crystal  space group  system  functional  result  measured
MgCu3  Pmmn, No. 59  (012) slab  r2SCAN meta-GGA  surface energy γ 1.32 J m-2  -
Cu2CdSiTe3Se  Cm, No. 8  (010) slab  r2SCAN meta-GGA  r2SCAN molecular adsorption energy of H2 -0.07 eV  -
NiGaCrO4  P4122  -  r2SCAN+U  atomic volume 10.1 A^3/atom  -
Hg2Ge2As3P  C2, No. 5  (210) slab  r2SCAN+rVV10  surface energy γ 0.68 J m-2  -
KInTe2  I4/mcm, No. 140  -  DD-r2SCANH with spin-orbit coupling  E_g^dir − E_g (DD-r2SCANH) 0.38 eV  -
In3Te2Se2  C2/m, No. 12  -  r2SCAN+rVV10  formation energy per atom -0.51 eV atom⁻¹  -
TiAuAl  P63/mmc  (0001) surface  r2SCAN meta-GGA  meta-GGA (r2SCAN) adsorption energy for *F -2.381 eV  -
CaGaGe  P6_3/mmc, No. 194  -  r2SCAN meta-GGA  shear modulus 38 GPa; E 93 GPa  -
SnSe2  P21/c  -  DD-RSH-CAM with spin-orbit coupling  computed band gap E_g 2.80 eV  SnSe2 (phase not stated): band gap 1.0 eV (indirect, bulk)
Cu2NiO3  Pmmn, No. 59  -  r2SCAN, with faces that a learned potential relaxed and DFT didn't  formation energy of a 5 nm nanoparticle from MLIP-relaxed slabs (no DFT relaxation) -0.759 eV atom⁻¹  -
BiAl53N54  R3  no spin  r2SCAN meta-GGA  atomic volume 10.6 A^3/atom  -
SrMg5Al2  Immm, No. 71  (010) slab  r2SCAN meta-GGA  electron work function 3.43 eV  -
Ge3TeSe2  P3m1, No. 156  -  rev-vdW-DF2  atomic volume 24.5 A^3/atom  -
LaCO  C2/m, No. 12  -  HSE06 hybrid DFT  formation energy per atom -2.00 eV atom⁻¹  formation enthalpy -1339 kJ/mol for La2O2C2 (CO equilibrium pressure over La2O3 + C)
ZrCuGa  P6_3/mmc, No. 194  -  r2SCAN meta-GGA  shear modulus 74 GPa; E 187 GPa  -
Cd2TeSe  I-42d, No. 122  -  HSE06 hybrid DFT  computed minimum vertical gap between the valence and conduction bands 1.42 eV; computed E_g (with SOC) 1.21 eV  -
Ti4SnO10  P-1, No. 2  -  HSE06 hybrid DFT  computed minimum vertical gap between the valence and conduction bands 3.45 eV; computed E_g (with SOC) 3.45 eV  -
LuB12  Fm-3m, No. 225  (210) slab  r2SCAN+rVV10  surface energy γ 3.17 J m-2  -
SrZnGe  P63/mmc  (0001) surface  r2SCAN meta-GGA  electron work function 1.67 eV  -
Sr3Ga3Ge2SbO14  P321, No. 150  -  HSE06 hybrid DFT  computed band gap E_g 5.05 eV  -
Nb5Mo5Si6  Cm, No. 8  (20-1) slab  r2SCAN meta-GGA  surface energy γ 2.53 J m-2  -
Fe3Pd8  I4/mmm, No. 139  -  r2SCAN meta-GGA  formation energy per atom -0.14 eV atom⁻¹  -
LaSbO4  P2_1/c, No. 14  (012) slab  r2SCAN meta-GGA  surface energy γ 1.06 J m-2  -
Mg2HgTe3  Cc  interstitial I  the study of a defect (r2SCAN+rVV10, against HSE06's band edges, with one trapped carrier's self-interaction removed)  defect formation energy for a midgap Fermi level, minimized over the allowed atomic chemical potentials 2.28 eV; ΔE_f of the interstitial (E_F at mid-gap, μ of the pure element) 1.22 eV  -